tetragonal MgHgSi2P4 (space group I-4, tetragonal)
functional: AM05
mean atomic volume: 20.9 Å³/atom

tetragonal intermetallic CrFe2Pd2 (space group I4/mmm, tetragonal), at 3 GPa
functional: PBEsol
remark: doubtful
mean atomic volume: 12.3 Å³/atom

hexagonal CoSnO2 (cobalt tin oxide) (space group P63/mmc, hexagonal)
functional: LDA
mean atomic volume: 11.9 Å³/atom

tetragonal Zr4Ti3NbGe4 (zirconium titanium niobium germanide) (space group I-42m, tetragonal)
functional: r2SCAN+SOC
mean atomic volume: 18.2 Å³/atom

orthorhombic LuMn2Ge2 (lutetium manganese germanide) (space group Fmmm, orthorhombic)
functional: HSE06
remark: doubtful
mean atomic volume: 18.6 Å³/atom

tetragonal Li2LaAlO4 (lithium lanthanum aluminum oxide) (space group I-42m, tetragonal), +2.4% biaxial strain in the (110) plane
functional: MACE-MPA-0 (machine-learned potential)
mean atomic volume: 11.9 Å³/atom

trigonal TaWS3Te (space group P3m1, trigonal)
functional: rVV10
mean atomic volume: 21.0 Å³/atom

tetragonal intermetallic Au2AgIn (space group I4/mmm, tetragonal)
functional: r2SCAN
mean atomic volume: 18.4 Å³/atom

trigonal C4Nb7Mo (space group P3m1, trigonal)
functional: HSE06
mean atomic volume: 13.7 Å³/atom

LiCl (space group P63mc)
functional: r2SCAN
mean atomic volume: 20.3 Å³/atom
measured: LiCl (Fm-3m): volume 17.00 Å³/atom (diffraction)

Cu2Sc2S3Te (space group C2)
functional: HISS
mean atomic volume: 19.9 Å³/atom

15R-SiC (space group R3m, rhombohedral)
functional: r2SCAN+D3(BJ)
mean atomic volume: 10.2 Å³/atom
measured: SiC (P3m1): volume 10.34 Å³/atom (diffraction)